DFT results

We ran PBEsol0+SOC on Si5GeSn4 [I-4m2] and found that its theoretical E_g (direct) is 1.276 eV. We ran PET-OMat-S (machine-learned potential) on AuSn2 [Pnnm] and found that its volume per atom is 26.8 Å3/atom. Experimentally, AuSn2 (Pbca) has a volume of 23.72 Å³/atom (diffraction). When Bi2CsMg2Rb [P4mm] is calculated with DFT (LDA), the volume per atom is 34.7 Å3/atom. When KHg2InSe4 [I222] is calculated with DFT (r2SCAN), the lattice parameter along the a axis is 6.962 Å, the length of lattice vector b is 8.224 Å, the unit-cell parameter c is 8.793 Å, the mass per unit volume is 5.746 g/cc, the mean nearest-neighbour (NN) spacing is 2.636 Å and the min. Se–1NN distance is 2.480 Å.